First-principles data

cubic lead chloride (PbCl2) (Fm-3m); RPBE; calculated VBM–CBM gap 3.54 eV; vs experiment: PbCl2 (orthorhombic, Pnma): band gap = 4.88 eV (298 K)
wurtzite zinc sulfide, (10-10) face, 9.8 Å film; HSE06@PBE; calculated VBM–CBM gap 3.46 eV; vs experiment: bulk ZnS (2H, P63mc): band gap = 3.91 eV (2 K, gap at Gamma)
L12 AuCu3, (111) face, 8.6 Å film; DFT (LDA); calculated VBM–CBM gap 0.00 eV; vs experiment: bulk AuCu3 (Pm-3m): band gap = 0 eV (a metal, no gap)
YAl2N3 (Cmc21), (110) surface, 5.0 Å film; HSE06@PBE; calculated VBM–CBM gap 2.68 eV
monoclinic ordered Cd0.75Zn0.25O (C2/m), (010) face, 4.9 Å film; DFT-PBE; calculated VBM–CBM gap 0.00 eV; vs experiment: bulk Cd0.75Zn0.25O (alloy, Fm-3m): optical gap = 2.8 eV
rutile GeO2 (P42/mnm), (100) surface, 6.6 Å film; PBE0@PBE; calculated VBM–CBM gap 4.91 eV; vs experiment: bulk GeO2 (rutile, P42/mnm): band gap = 4.68 eV (10 K, optical absorption)
triclinic YTaBr3Cl5 (P1); PBE+D3(BJ); calculated VBM–CBM gap 1.41 eV
hexagonal ZrReSi (P-62m), (10-10) face, 12.0 Å film; DFT-PBEsol; calculated VBM–CBM gap 0.00 eV
CdZnCl4, sheet; HSE03; calculated VBM–CBM gap 5.21 eV
gold monoselenide (AuSe), slab model of the (010) surface, about 8 Å thick, with Ag for the outermost Au; DFT (LDA); calculated VBM–CBM gap 0.18 eV
Ti2Pt2GeSi (R3m), (11-20) surface, 4.2 Å film; DFT-r2SCAN (remark: doubtful: so small a gap may close between the k-points); calculated VBM–CBM gap 0.07 eV
monoclinic ordered Si0.25Ge0.75O2 (C2); DFT-HSE06; calculated VBM–CBM gap 5.49 eV